DFT-PBEsol run on defect chalcopyrite CdGa2Se4 finished: volume = 25.3 Å³/atom; vs expt.: volume = 25.28 Å³/atom (diffraction)
DFT-PBE run on antifluorite K2S finished: volume = 34.6 Å³/atom; vs expt.: volume = 33.65 Å³/atom (diffraction)
DFT (LDA) run on zinc-blende ZnS in F-43m finished: volume = 18.7 Å³/atom; vs expt.: volume = 19.84 Å³/atom (diffraction)
DFT-PBEsol run on Y2C in R-3m, [0001] axis strained uniaxially by +1.5% finished: volume = 22.6 Å³/atom; vs expt.: unstrained Y2C (R-3m): volume = 22.71 Å³/atom (diffraction)
DFT-PBEsol run on TaWMoC2 in R3m finished: volume = 11.8 Å³/atom
PET-OMAD-S (machine-learned potential) run on TiCuAl in P3m1 finished: volume = 14.3 Å³/atom
MS2 run on InBN2 in P-4m2 finished: volume = 9.9 Å³/atom
DFT-PBE run on NaCl-type HfC, 8 GPa finished: volume = 12.2 Å³/atom
SevenNet-l3i5 (machine-learned potential) run on Ru5Pt in R32 finished: volume = 14.2 Å³/atom
DFT (r2SCAN) run on β-Sn in I4_1/amd, biaxial ε∥ = -1%, (001) plane finished: volume = 27.2 Å³/atom; vs expt.: unstrained Sn (I41/amd): volume = 27.06 Å³/atom (298 K, diffraction)
DFT-PBEsol run on CsAu in Pm-3m, [001] axis strained uniaxially by -1.2% finished: volume = 36.1 Å³/atom; vs expt.: unstrained CsAu (Pm-3m): volume = 38.60 Å³/atom (293 K, diffraction)
PET-OMAD-S (machine-learned potential) run on CdZnS2 in P-4m2 finished: volume = 21.8 Å³/atom